DFT results

DFT (r2SCAN) run on ordered ScP0.5Sb0.5 [P6_3/mmc, hexagonal] finished: elastic constant C33 = 149.0 GPa, elastic constant C44 = 73.26 GPa, Poisson's ratio (Hill) = 0.247, longitudinal wave velocity of the polycrystalline aggregate = 5.798 km s⁻¹, transverse wave speed cT in a polycrystalline solid = 3.360 km s⁻¹, elastic Debye temperature θD = 396.2 K
DFT (r2SCAN) run on In2Ga4AsPSb4 [Cm, monoclinic] finished: average of the 4 shortest interatomic distances from the Ga site = 2.621 Å
DFT-PBEsol run on Mn2Fe3Pt2Ni [Pmm2, orthorhombic] (remark: not the ground state; doubtful) finished: total magnetic moment per atom = 1.88 μB/atom
DFT-PBEsol run on Cr2VNb2N5 [P-1, triclinic], P-1-type ordering (remark: doubtful: the cells may be in different spin or electronic states, so their differences needn't come from the stated change) finished: electronic density of states near the Fermi level (within about 0.4 eV) = 0.577 states/eV per atom, spin polarisation in the vicinity of the Fermi level = -0.54 %, E − E(C2/m ordering) = 3.542 meV per atom
r²SCAN+rVV10 run on Sb2AgTe4 [P3m1, trigonal] finished: calculated band gap = 0.00 eV
optB88-vdW run on Nb3S2 [I4/mmm, tetragonal] finished: calculated band gap = 0.00 eV
HSEsol run on Lu4AuCu2Ga [R-3m, rhombohedral], at the lattice parameters of Sc4AuCu2Ga finished: electronic density of states near the Fermi level (within about 0.2 eV) = 0.499 states/eV per atom
PET-MAD-S 1.6 (machine-learned potential) run on HfPd [P4/nmm, tetragonal] finished: enthalpy of formation = -0.61 eV/atom [measured: HfPd (Cmcm): formation enthalpy = -134.8 kJ/mol (high-temperature mixing calorimetry at 1400 K)]
hybrid DFT (HSE06) run on Ca3HfTiO7 [I4mm, tetragonal], under 16 GPa pressure finished: calculated smallest direct gap = 3.871 eV
DFT (r2SCAN) run on PdAu5In2 [Pmm2, orthorhombic] finished: V/N = 18.0 A^3/atom
PET-OMat-S (machine-learned potential) run on Pt2Cu2Ga [R-3m, rhombohedral] finished: Voigt–Reuss–Hill shear modulus = 46.86 GPa, E_Hill = 127.3 GPa, elastic constant C11 = 245.5 GPa, elastic constant C12 = 123.7 GPa, elastic constant C13 = 96.14 GPa, elastic constant C33 = 233.4 GPa
DFT (r2SCAN) run on Ba3SrNb2O9 [P6_3/mmc, hexagonal], biaxially strained by +3% in the (0001) plane finished: strain energy Es = 14.65 meV per atom, average in-plane stress (σxx + σyy)/2 (tensile > 0) = 4.768 GPa
WC run on Ca2La3YO8 [Amm2, orthorhombic] (remark: doubtful: it includes the strain energy of another functional's geometry) finished: enthalpy of formation = -3.18 eV/atom
MACE-MPA-0 (machine-learned potential) run on scandium(III) telluride [Fddd, orthorhombic] finished: V/N = 30.8 A^3/atom [measured: volume = 29.41 Å³/atom (298 K, diffraction)]
hybrid DFT (HSE06) run on Pb7SnS6Se2 [C2/m, monoclinic], biaxially strained by -1% in the (100) plane finished: calculated smallest direct gap = 0.616 eV, strain energy Es = 1.492 meV per atom, average in-plane stress (σxx + σyy)/2 (tensile > 0) = -0.855 GPa
hybrid DFT (HSE06) run on Ca2HfNb3Ir4 [C222, orthorhombic] (remark: doubtful: it includes the strain energy of another functional's geometry) finished: enthalpy of formation = -0.65 eV/atom